First-principles data

With LDA, we obtain for tetragonal AuCs5O2S [P4/mmm, No. 123] (remark: doubtful) a mh* (harmonic average over directions) of 1.618 m_e.

Calculations on rhombohedral AlInSc2N4 [R-3m, No. 166] (under biaxial strain of +0.75% in the (0001) plane) with PET-OMAD-S (machine-learned potential) yield an isotropic average of the lattice thermal conductivity tensor at 300 K of 7.734 W/m·K, a lattice contribution to the thermal conductivity normal to the c axis at 300 K of 9.072 W/m·K, a lattice thermal conductivity κL along c at 300 K of 5.059 W/m·K and a mean κ_lat of the monoisotopic crystal at T = 300 K of 7.739 W/m·K.

With PBEsol, we obtain for rhombohedral MoCr3Nb2 [R-3m, No. 166] (under biaxial strain of -0.5% in the (0001) plane) (remark: without LO-TO splitting) a highest optical phonon frequency at Γ of 404 1/cm.

Calculations on hexagonal Ga2Zr [P6/mmm, No. 191] (+1.5% shear deformation between [0001] and [11-20]) with r²SCAN+SOC yield a D(E) averaged from about 0.2 eV below to about 0.2 eV above EF of 0.166 states/eV per atom, a total energy per atom referenced to zero strain of 1.045 meV/atom and a τ_shear of 1.259 GPa.

Calculations on tetragonal Al2InN3 [I-4m2, No. 119] with ωB97X yield a computed electronic band gap of 8.09 eV.

Experiment gives unstrained GeO2 (P42/mnm) a volume of 9.23 Å³/atom (diffraction). Calculations on tetragonal GeO2 (under biaxial strain of +2% in the (110) plane) with PBEsol yield a mean atomic volume of 9.8 Å3/atom.

Calculations on hexagonal Li6AsP [P-6m2, No. 187] with PBEsol yield a minimum optical phonon frequency ω_min at the Γ point (imaginary modes negative) of 107.8 1/cm.

With PBEsol, we obtain for SrNbNO2 [P4mm] (remark: doubtful: two programs disagree under PBEsol) a birefringence n∥ − n⊥ relative to the optic axis of 0.101.

Calculations on tetragonal AgBS2 [I-42d, No. 122] with PBEsol (remark: without LO-TO splitting) yield a highest optical phonon frequency at Γ of 650 1/cm.

Calculations on cubic Lu2BaSe4 [Fd-3m, No. 227] with HSE06 yield a heat of formation of -2.06 eV atom⁻¹.

With HISS, we obtain for Cs2SnZn2Te4 [C2/m] a computed electronic band gap of 1.13 eV.

Calculations on trigonal WMoNaK3O8 [P3m1, No. 156] (under uniaxial strain of -0.5% in the [11-20] direction) with MACE-MPA-0 (machine-learned potential) (remark: doubtful: the cells may differ in a second way, such as a distortion that only some of them made, so their differences needn't come from the stated change; without LO-TO splitting) yield a highest optical phonon frequency at Γ of 884 1/cm.

With PBEsol, we obtain for Hf3TaC4 [Pmmm] a mean atomic volume of 11.9 Å3/atom.

With PBEsol, we obtain for monoclinic SnZnAu2SeTe3 [Cm, No. 8] (remark: without LO-TO splitting) a highest optical phonon frequency at Γ of 191 1/cm.

With r²SCAN+D3(BJ), we obtain for orthorhombic MoWTi2S2Se6 [Pmm2, No. 25] (under biaxial strain of +2% in the (010) plane) a computed electronic band gap of 0.00 eV.

Calculations on wurtzite-derived BeSiN2 with evGW0@r²SCAN yield a computed electronic band gap of 7.05 eV.

With HISS, we obtain for tetragonal Ca4O3S [I-42m, No. 121] (at 12 GPa) a computed direct band gap of 6.051 eV.

With HLE17, we obtain for tetragonal Pb3BeS4 [I-42m, No. 121] a mh* (harmonic average over directions) of 0.610 m_e.

Calculations on tetragonal Ti2Zr3Zn [P4/mmm, No. 123] with PBEsol yield a basal-plane ρλ of 8.020 10⁻¹⁶ Ω m², a ρ0 × λ (∥ c) of 17.66 10⁻¹⁶ Ω m², a ν_VRH of 0.359, a longitudinal sound velocity vl (polycrystalline) of 4.814 km/s, a transverse sound velocity vt of the polycrystalline aggregate of 2.260 km/s and a Debye temperature from elastic constants of 283.7 K.

With r2SCAN, we obtain for RuB [P-6m2] a mean atomic volume of 10.1 Å3/atom.

With PBEsol, we obtain for tetragonal Ca4RbKCs2Sb4 [I4mm, No. 107] a mean atomic volume of 40.5 Å3/atom.

Calculations on trigonal CMn2 [P-3m1, No. 164] (same cell size and shape as CV2) with HSE06 yield a minimum optical phonon frequency ω_min at the Γ point (imaginary modes negative) of 227.5 1/cm.

Calculations on tetragonal InNaK2F6 [I4/m, No. 87] with SevenNet-l3i5 (machine-learned potential) yield a minimum optical phonon frequency ω_min at the Γ point (imaginary modes negative) of -36.33 1/cm.

With PBEsol, we obtain for V2GaC [R3m] a mean atomic volume of 11.6 Å3/atom.